At the GGA-PBEsol level, W2CoPt2Ni [P4mm] shows a density of states within about 0.2 eV of the Fermi level of 1.060 states/eV per atom, a spin polarisation near the Fermi level of -47.40 %, a shear modulus (Hill average) of 138.2 GPa, a Young's modulus (Hill average) of 356.3 GPa, an elastic constant C11 of 540.3 GPa and an elastic constant C12 of 127.4 GPa.
According to rev-vdW-DF2, orthorhombic Pb3SnS4 [Pmm2, #25] (+2.4% [010] uniaxial strain, lateral dimensions fixed) has a mean distance to the nearest neighbour of 2.881 Å, a shortest distance from Sn to its first shell of neighbours of 2.719 Å and a longest distance from Sn to its first shell of neighbours of 3.246 Å.
According to r²SCAN, trigonal Zr2MoSiC4 [P3m1, #156] has a reflectance at 589 nm of 34.91 %, a refractive index at 589 nm of 3.561, an extinction coefficient at 589 nm of 1.040, a refractive index at 193 nm of 1.761 and an extinction coefficient at 193 nm of 2.207.
At the SCAN level, rhombohedral Rh3Tl4 [R-3m, #166] shows a density of states within about 0.2 eV of the Fermi level of 0.673 states/eV per atom.
According to MACE-MPA-0 (machine-learned potential), monoclinic BaCdTiSe4 [P21/m, #11] ((100) plane strained biaxially by +2%, remaining dimensions unchanged) (remark: doubtful: it relaxed to a cell whose proportions differ from the given one's by over 8%) has an energy relative to the unstrained cell of 1.651 meV/atom and a mean in-plane stress, positive in tension of 0.372 GPa.
At the GGA-PBEsol level, trigonal Mg4Ta2O9 [P321, #150] shows a volume of 11 Å³ per atom. In experiments on Mg4Ta2O9 (P-3c1), the volume is 10.82 Å³/atom (diffraction).
According to HSE03, trigonal Pb5SnS5Te [P3m1, #156] (under biaxial strain of -1.5% in the (0001) plane) (remark: doubtful: the gap is so narrow that the bands may be crossed or inverted) has a calculated smallest direct gap of 0.817 eV.
According to PBE0, orthorhombic RbNa5As2 [Immm, #71] (under biaxial strain of +1% in the (010) plane) has a calculated smallest direct gap of 0.920 eV.